Computed values

At the GGA-PBE level, ordered Cd0.5Hg0.5Te in P-4m2 shows an atomic volume of 36.3 Å3/atom. At the GGA-PBEsol level, KLaInTaO6 in P4mm shows an atomic volume of 13.6 Å3/atom. According to GGA-PBE, Hf8O13 in R-3 has an atomic volume of 14.1 Å3/atom. At the PET-OMat-S (machine-learned potential) level, Co2OTe in P3m1 (remark: doubtful: it relaxed to a cell whose proportions differ from the given one's by over 8%) shows an atomic volume of 17.3 Å3/atom. According to PET-OMat-S (machine-learned potential), ordered W0.5Mo0.5 in I4_1/amd has an atomic volume of 16.0 Å3/atom. Measurements on Pt (Fm-3m) find a volume of 15.08 Å³/atom (diffraction). According to vdW-DF-cx, Pt has an atomic volume of 15.2 Å3/atom. At the GGA-PBEsol level, IrAgCuAl9 in P4mm (ε_biax = +2.25% in the (001) plane) shows an atomic volume of 15.5 Å3/atom. According to GFN1-xTB (tight binding), GeSi4C in Imm2 has an atomic volume of 18.5 Å3/atom. According to LDA, ordered CuIn0.5Ga0.5O2 in P-3m1 has an atomic volume of 12.1 Å3/atom. According to LDA, In3AlAs4 in P3m1 has an atomic volume of 26.2 Å3/atom. At the PET-OMat-S (machine-learned potential) level, YNb in R-3m shows an atomic volume of 23.4 Å3/atom. Measurements on NiFe (P4/mmm) find a volume of 11.49 Å³/atom (diffraction). According to MACE-MPA-0 (machine-learned potential), NiFe in R-3m has an atomic volume of 11.4 Å3/atom. At the PBE+U level, TlMnFeF6 in C2/c shows an atomic volume of 17.1 Å3/atom. According to GGA-PBEsol, NbP in I4_1md has an atomic volume of 15.5 Å3/atom. At the r²SCAN level, SnSi3 in P3m1 (at 1.5 GPa) shows an atomic volume of 22.9 Å3/atom. According to PET-OMAD-S (machine-learned potential), Ag3CuCl2Br2 in R-3m (at 3 gigapascals) has an atomic volume of 19.3 Å3/atom.